Calculated properties

In<sub>3</sub>GaAl<sub>2</sub>N<sub>6</sub> [#156] (-2% strain applied along the [0001] axis) was studied in HSE06@PBE, where its theoretical lowest direct bandgap equals 1.336 eV. A 2D form of bismuth(III) selenide was studied in PBEsol, where its E<sub>vac</sub> − E<sub>VBM</sub> equals 5.62 eV. K<sub>2</sub>ZnZrO<sub>4</sub> [#216] was studied in HSE06@PBE, where its theoretical band gap equals 3.46 eV. GaNO<sub>4</sub> [#82] was studied in LDA, where its heat of formation equals -0.93 eV per atom. K<sub>3</sub>Mo<sub>2</sub>O<sub>7</sub>I [#194] (lattice parameters set to K<sub>3</sub>Mo<sub>2</sub>O<sub>7</sub>Br values) was studied in PBEsol, where its orientationally averaged effective hole mass (harmonic average) equals 5.388 m_e. Within PBE, RbCuTiN2 [P-4m2] (-3% uniaxial strain along [100]) is found to have an orientationally averaged effective hole mass (harmonic average) of 1.315 m_e. Within PET-MAD-S 1.6 (machine-learned potential), Sc<sub>4</sub>CdPb [#187] (+3% strain applied along the [1-100] axis) is found to have a mean atomic volume of 23.3 A^3/atom. Mn2AlBi3 [P-6m2] (at 9 GPa) was studied in PBEsol, where its magnetization M equals 0.88 μB/atom. Within PBE, Ti<sub>2</sub>TaPd<sub>3</sub>Si<sub>3</sub> [#38] (applied [010]–[100] shear of +1.5%) is found to have a N(E) within ~0.2 eV of E<sub>F</sub> of 0.492 states/eV per atom, a strain energy E<sub>s</sub> of 1.242 meV per atom and a shear component of the stress tensor of 1.745 GPa. Within WC, InGa5N6 [Cm] is found to have a heat of formation of -0.63 eV per atom. vanadium dioxide [#62] was studied in PBEsol, where its mean atomic volume equals 15.6 A^3/atom. Experimentally, VO2 (P21/c) has a volume of 9.79 Å³/atom (diffraction). Within rigid-ion Morse (force field), zirconium silicate [#13] (at 8 GPa) (remark: doubtful: it relaxed to a cell whose proportions differ from the given one's by over 8%) is found to have a mean atomic volume of 11.4 A^3/atom. In experiments on ZrSiO4 (I41/amd) at ambient pressure, the volume is 10.88 Å³/atom (diffraction). A 2D form of ordered Sb<sub>2</sub>Se<sub>1.5</sub>Te<sub>1.5</sub> (+4.5% equibiaxial in-plane strain) was studied in PBE+D3(BJ) (remark: doubtful), where its conduction band minimum below the vacuum level equals 4.75 eV. Within PET-MAD-S 1.6+D3(BJ) (machine-learned potential), Al4As3Sb [Amm2] (on the lattice of Ga4As3Sb) is found to have an incompressibility of 66 GPa. Within MEAM (force field), aluminum nitride [#205] is found to have a mean atomic volume of 10.6 A^3/atom. In the lab, AlN (P63mc) shows a volume of 10.43 Å³/atom (diffraction). CaVBO<sub>4</sub> [#37] was studied in PBE+U, where its theoretical lowest unoccupied minus highest occupied band energy on the Brillouin-zone sampling grid (can exceed the band gap, 0 if smaller than 0.1 eV) equals 1.48 eV. Within PBE, Na₃GdBr₆ [No. 146] is found to have a magnetization M of 0.70 μB/atom. tetragonal rutile tin dioxide was studied in PW91 (remark: without LO-TO splitting), where its highest Γ-point phonon frequency equals 694 1/cm. Measurements on SnO2 (P42/mnm) find a highest zone-centre phonon of 773 cm⁻¹ (rutile (cassiterite), Raman). MoGeSi [#107] (+3% biaxial strain parallel to (001)) was studied in PET-OMAD-S (machine-learned potential), where its mean atomic volume equals 14.7 A^3/atom. Fe<sub>2</sub>ReO<sub>6</sub> [#136] was studied in r²SCAN, where its magnetization M equals 0.00 μB/atom. white tin (tin) was studied in GFN1-xTB (tight binding), where its min. optical phonon freq. at Γ (imag. as negative) equals -53.94 1/cm. Within GFN1-xTB (tight binding), In3AlN4 [Pm] (-1.5% biaxial strain in the (001) plane) is found to have a mean atomic volume of 15.8 A^3/atom. CuGe2SnTe5 [P3m1] was studied in optB88-vdW, where its mean atomic volume equals 29.3 A^3/atom. FeCoB<sub>2</sub> [#31] (applied [001]–[100] shear of +3.6%) was studied in MACE-MPA-0 (machine-learned potential), where its strain energy E<sub>s</sub> equals 6.638 meV per atom and its shear component of the stress tensor equals 7.649 GPa.